First-principles data

r2SCAN gives fcc platinum a mean density of states in a window of roughly ±0.2 eV centred on EF of 1.809 states/eV per atom, a Fermi velocity averaged over the Fermi surface of 4.201 10⁵ m/s, a direction-averaged ωp of 8.638 eV and a direction-averaged ρλ of 3.662 10⁻¹⁶ Ω m². When Pt (Fm-3m) is measured, the plasma energy is 5.15 eV (fcc, optical).

PBE predicts that Ni3AgZn4 (#65) has a mean density of states in a window of roughly ±0.2 eV centred on EF of 0.446 states/eV per atom.

PBEsol gives GeTeO4 (#65) a V/N of 11.9 Å³/atom.

PBE predicts that In4B3P7 (#8) has a formation energy per atom of -0.03 eV/atom.

PBEsol gives NbRuCoAl (#99) a minimum optical phonon frequency ω_min at the Γ point (imaginary modes negative) of 162.5 cm⁻¹.

PET-MAD-S 1.6 (machine-learned potential) predicts that Cu3PAs (#67) has a formation energy per atom of 0.11 eV/atom.

PBE predicts that FeAu4 (#166) has a total magnetic moment per atom of 0.60 μB per atom. Experiment gives FeAu4 (alloy, Fm-3m) a saturation moment per atom of 0.52 μB (saturation magnetisation at 5 K).

rev-vdW-DF2 gives CaScFe4 (F-43m) a computed Eg of 0.00 eV.